Calculated properties

TiNbWAl in P4mm, #99 | DFT (PBEsol) | density of states within about 0.2 eV of the Fermi level 0.562 states/eV per atom | mean Fermi velocity 2.760 10⁵ m/s | shear modulus (Hill average) 76.02 GPa | Young's modulus (Hill average) 198.6 GPa | elastic constant C11 273.6 GPa | elastic constant C12 136.2 GPa
CdZn<sub>2</sub>S<sub>2</sub>Te in Imm2, #44 | PET-MAD-S 1.6 (machine-learned potential) | bulk modulus 59 GPa
silicon(IV) oxide in C2, #5 | DFT-LDA (remark: without LO-TO splitting) | highest zone-center phonon frequency 1174 cm⁻¹ [measured: SiO2 (P42/mnm): highest zone-centre phonon 966.2 cm⁻¹ (Raman)]
ScNbRuFe in F-43m, #216 | hybrid DFT (HSE06) | formation energy -0.21 eV per atom
ordered MgBr<sub>0.5</sub>I<sub>1.5</sub> in Pm, #6, uniaxial [010] strain of -3% | MACE-MPA-0+D3(BJ) (machine-learned potential) | lowest optical phonon at the zone centre (negative if imaginary) 61.10 cm⁻¹
Ga<sub>4</sub>N<sub>2</sub>PAs in Pm, #6 | hybrid DFT (HSE06) (remark: without LO-TO splitting) | highest zone-center phonon frequency 590 cm⁻¹
NbMo2CN2 in Amm2 | optB86b-vdW | density of states within about 0.2 eV of the Fermi level 0.339 states/eV per atom
Ta<sub>2</sub>Co in I4/mcm, #140 | DFT (r2SCAN) | density of states within about 0.2 eV of the Fermi level 0.836 states/eV per atom | Drude plasma energy (mean over directions) 3.706 eV | Drude plasma energy (in the basal plane) 3.769 eV | Drude plasma energy (along c) 3.577 eV | resistivity times mean free path, ρλ (mean over directions) 12.30 10⁻¹⁶ Ω m² | resistivity times mean free path, ρλ (in the basal plane) 12.15 10⁻¹⁶ Ω m²
AgAl<sub>5</sub> in P-1, #2 | EAM (force field) | bulk modulus 91 GPa
IrRuO<sub>4</sub> in Cmmm, #65, 1:1 superlattice | DFT (PBEsol) | density of states within about 0.4 eV of the Fermi level 0.493 states/eV per atom | shear modulus (Hill average) 104.1 GPa | Young's modulus (Hill average) 279.1 GPa | highest zone-centre vibration of the computed cell 716.8 cm⁻¹ | Drude plasma energy (mean over directions) 3.480 eV | resistivity times mean free path, ρλ (mean over directions) 13.74 10⁻¹⁶ Ω m²
CaAuAs in P-6m2, #187 | DFT (PBEsol) | formation energy -0.85 eV per atom
ordered K<sub>0.5</sub>Na<sub>0.5</sub>AgSe in P-3m1, #164 | DFT (r2SCAN) | formation energy -0.77 eV per atom
GeSiC in Imm2, -3% uniaxial strain along [100] | DFT (r2SCAN) | lattice constant a 3.291 Å | lattice constant b 3.436 Å | lattice constant c 14.87 Å | density 4.455 g/cm³ | mean distance to the nearest neighbour 2.028 Å | shortest distance from C to its first shell of neighbours 1.943 Å
CdZn<sub>2</sub>S<sub>2</sub>Se in R3m, #160 | Stillinger-Weber (force field) (remark: without LO-TO splitting) | highest zone-center phonon frequency 450 cm⁻¹
Sc<sub>3</sub>GaO in Pm-3m, #221 | PET-OMAD-S (machine-learned potential) | volume 15.9 Å³ per atom
B2Se3 in Cmc21 | r²SCANh | theoretical band gap 2.69 eV
LaInSi2 in P-3m1 | r²SCAN+SOC | volume 23.8 Å³ per atom
FePd<sub>7</sub> in Fm-3m, #225 | BEEF-vdW | volume 15.4 Å³ per atom
ordered ZnS<sub>0.2</sub>Se<sub>0.8</sub> in R3m, #160 | hybrid DFT (HSE06) | lowest optical phonon at the zone centre (negative if imaginary) 39.23 cm⁻¹
strontium monotelluride in P6<sub>3</sub>/mmc, #194, under 6 GPa pressure | hybrid DFT (HSE06) | volume 33.2 Å³ per atom
AlIn<sub>2</sub>Se<sub>2</sub>S<sub>2</sub> in C2/m, #12 | MACE-MPA-0 (machine-learned potential) (remark: without LO-TO splitting) | highest zone-center phonon frequency 237 cm⁻¹
TiMo3 in Fm-3m | RPA@r²SCAN | formation energy -0.08 eV per atom
ordered In<sub>0.6</sub>Al<sub>0.4</sub>P<sub>0.4</sub>As<sub>0.6</sub> in R3m, #160 | GAM | formation energy 0.03 eV per atom
ordered W<sub>0.5</sub>Mo<sub>0.5</sub>Si<sub>1.75</sub>Ge<sub>0.25</sub> in I4mm, #107, under 3 GPa pressure | DFT (r2SCAN) | volume 13.4 Å³ per atom